Y5Sn3 (I4/mcm), (101) surface, 5.4 Å film
functional: r²SCAN
computed band-gap energy: 0.00 eV

monoclinic Mg2SeIBr (C2/m)
functional: r2SCAN+D3(BJ)
average distance d_avg from I to the 3 nearest atoms: 2.877 Å
average distance d_avg from Br to the 3 nearest atoms: 2.671 Å

CaZnO2 (P3121), (10-10) surface, 11.0 Å film
functional: r2SCAN+D3(BJ)
IP: 4.95 eV

orthorhombic VTi3O8 (C222)
functional: HSE
magnetic moment: 0.08 μB per atom

monoclinic CaSnO3 (calcium tin oxide) (P2_1/c), N_O defect (next to 1 Sn), substitution level 1/24
functional: r²SCAN
total spin moment per cell: 1 μB
maximum local spin moment: 0.726 μB

tetragonal AcOBr (actinium oxybromide) (P4/nmm), (100) face, d_slab = 10.7 Å
functional: HSE
average nearest-neighbor distance ⟨dNN⟩: 2.714 Å
film thickness (nucleus to nucleus): 8.754 Å
min. internuclear distance: 2.341 Å

monoclinic ZnMgSi2O6 (C2/c), (001) face, d_slab = 7.4 Å
functional: HISS
CBM depth below vacuum: 2.74 eV

monoclinic VNbSb4 (Cm), (010) face, d_slab = 3.6 Å
functional: vdW-DF2
remark: doubtful: it includes the strain energy of another functional's geometry
E_surf: 0.50 J/m^2

fluorite-type purple gold, Zr_Al defect, substitution level 1/32
functional: GGA-PBEsol
remark: doubtful
electronic DOS in a window of about ±0.4 eV centered on the Fermi energy: 0.331 states/eV per atom

monoclinic SrB2F8 (C2/m), Al_B defect, substitution level 1/8
functional: DD-r2SCANH
computed largest spacing between adjacent energy levels near the Fermi level: 14.42 eV
computed energy gap between occupied and unoccupied states: 14.42 eV

monoclinic Al3Ag5 (C2/m), neutral Va_Ag defect (site 2 of 3), supercell of 24 atoms, under silver-rich conditions
functional: r²SCAN
formation energy: 0.63 eV

rhombohedral Zn3Cd4S4Se3 (R3m), N_S defect (site 3 of 4), substitution level 1/12
functional: GGA-PBEsol
remark: doubtful: it relaxed to a cell whose proportions differ from the given one's by over 8%
ΔE_sub: 3.29 eV

cubic InAlPt6 (Fm-3m)
functional: SevenNet-0 (machine-learned potential)
Poisson's ratio from the Hill-averaged bulk and shear moduli: 0.399
longitudinal acoustic velocity (polycrystalline average): 4.074 km s⁻¹
vt (polycrystal): 1.669 km s⁻¹
Debye temperature derived from elastic moduli: 223.5 K

trigonal Co3RhRu2 (P3m1), (11-20) face, d_slab = 3.9 Å
functional: r²SCAN
magnetic moment: 1.33 μB per atom

RuAl2 (I4/mmm)
functional: HSE
computed largest spacing between adjacent energy levels near the Fermi level: 0.447 eV
computed energy gap between occupied and unoccupied states: 0.447 eV
expt.: RuAl2 (Fddd): band gap 0.3 eV (polycrystal, 95% dense, Arrhenius fit of resistivity above 500 K)

tetragonal CoRh (P4/mmm), (101) face, d_slab = 10.5 Å
functional: GGA-PBEsol
electronic DOS in a window of about ±0.2 eV centered on the Fermi energy: 1.655 states/eV per atom
spin polarisation near the Fermi level: -8.35 %
maximum local spin moment: 1.796 μB

tetragonal Zn2Au3Ti (P4/mmm), Li_Zn defect, substitution level 1/8
functional: r²SCAN
ΔE_sub: -0.73 eV

α-Sn (Fd-3m)
functional: GGA-PBEsol
V/N: 35.0 A^3/atom
expt.: volume 34.19 Å³/atom (diffraction)

monoclinic AgCsS3 (C2/c), (100) face, d_slab = 11.2 Å
functional: r²SCAN
CBM depth below vacuum: 4.91 eV

rhombohedral Rh3Mg3Ge (R-3m), Zn_Mg defect, substitution level 1/12
functional: HSE
electronic DOS in a window of about ±0.4 eV centered on the Fermi energy: 0.147 states/eV per atom

Chevrel-phase Mo6NaSe8, neutral Va_Mo defect, 30-atom cell, chemical potentials of the pure elements
functional: LDA
remark: doubtful: it includes the strain energy of another functional's geometry
formation energy: 2.61 eV

orthorhombic Cu2ScYO2TeSe (Imm2)
functional: GGA-PBEsol
ΔHf: -1.87 eV per atom

hexagonal BeO (beryllia) (P6_3/m), (0001) face, d_slab = 4.1 Å
functional: r²SCAN
IP: 7.47 eV

In12GaSn3 (P4/mmm), neutral Ga interstitial, 32-atom cell, from the pure elements
functional: TM
remark: doubtful: it includes the strain energy of another functional's geometry
formation energy: 0.31 eV

monoclinic BaSeS (Cc)
functional: GGA-PBEsol
V/N: 30.1 A^3/atom

Hf2Ge (P-62m)
functional: GGA-PBEsol
electronic DOS in a window of about ±0.4 eV centered on the Fermi energy: 0.532 states/eV per atom

hexagonal Ga3PtZr2 (P6_3/mmc)
functional: N12
electronic DOS in a window of about ±0.4 eV centered on the Fermi energy: 0.789 states/eV per atom

rhombohedral BiSrO3 (R-3), (11-20) face, d_slab = 9.1 Å
functional: GGA-PBEsol
CBM depth below vacuum: 4.45 eV

hexagonal Al3Cu2Ca (P6/mmm)
functional: GGA-PBEsol
computed band-gap energy: 0.00 eV

ScInO3 (R-3)
functional: HSE
computed largest spacing between adjacent energy levels near the Fermi level: 4.510 eV
computed energy gap between occupied and unoccupied states: 4.510 eV

rhombohedral Ga4IrRu2Sr (R-3m), neutral Va_Ir defect, 32-atom cell, chemical potentials of the pure elements
functional: r²SCAN
formation energy: 0.90 eV

Sc5PtPd2 (Fmmm)
functional: r²SCAN
electronic DOS in a window of about ±0.4 eV centered on the Fermi energy: 1.032 states/eV per atom